Computed values

* calcite-type GaBO3, -0.5% axial strain in the [1-100] direction: PET-OMAD-S (machine-learned potential) E_strained − E_unstrained 0.225 meV atom⁻¹, σ_uniaxial (tensile > 0) -1.692 GPa
* ordered Mg0.5Cd0.5Cl2, isolated sheet, strained +0.75% along both in-plane axes: PET-OMAD-S (machine-learned potential) E_strained − E_unstrained 0.586 meV atom⁻¹, avg. in-plane σ_2D (tension > 0) 0.308 N/m
* YInSnMoS8 (I-4m2, no. 119), at a pressure of 3 GPa: PET-MAD-S 1.6 (machine-learned potential) volume 24.2 Å3/atom
* InBN2 (P3m1, no. 156): PBE0 calculated VBM–CBM gap 2.65 eV
* SiO2 (P6_322, no. 182): PBE volume 16.3 Å3/atom [experimental value: SiO2 (P3221): volume 12.55 Å³/atom (diffraction)]
* Al2MnNi (P4/mmm), -4.5% biaxial strain in the (100) plane: MACE-MPA-0 (machine-learned potential) E_strained − E_unstrained 32.12 meV atom⁻¹, direction-averaged in-plane stress σ_ip (positive for tension) -8.604 GPa
* LiTaO3 (Cmcm): PBE (remark: doubtful: it includes the strain energy of another functional's geometry) energy difference ΔE with respect to the Pnma phase 35.52 meV atom⁻¹
* ZrTiNbN3 (Imm2, no. 44), (001) plane strained biaxially by +1.6%: PW91 calculated VBM–CBM gap 0.00 eV